Simulation summary

Tl<sub>4</sub>TeO<sub>5</sub> (P4<sub>1</sub>); r²SCAN+rVV10; volume: 18.1 A^3/atom
orthorhombic GdTiO<sub>3</sub>; r2SCAN; volume: 11.7 A^3/atom
LiCuS (P4/nmm); r2SCAN; volume: 14.4 A^3/atom
PaOs<sub>2</sub>B<sub>2</sub> (Fddd); PBEsol; volume: 14.3 A^3/atom
LaAu<sub>5</sub>O<sub>8</sub> (I-4); r2SCAN; volume: 13.8 A^3/atom
fluorite-type NiSi<sub>2</sub>; r²SCAN+rVV10; volume: 12.9 A^3/atom; vs lab value: volume = 13.17 Å³/atom (diffraction)
Ba3SiO (Pnma); r2SCAN; volume: 30.9 A^3/atom
La<sub>2</sub>Lu<sub>2</sub>TeSe<sub>5</sub> (Cm); optB86b-vdW; volume: 27.3 A^3/atom
Li<sub>3</sub>MnN<sub>2</sub> (Ibam); r2SCAN; volume: 9.0 A^3/atom
YAuIn (P-62m); PBE; volume: 23.2 A^3/atom; vs lab value: volume = 22.24 Å³/atom (diffraction)
SrGe<sub>2</sub>O<sub>5</sub> (C2/c); HSE06; volume: 12.0 A^3/atom
CoMn3O8 (Pm); r²SCAN+U; volume: 9.8 A^3/atom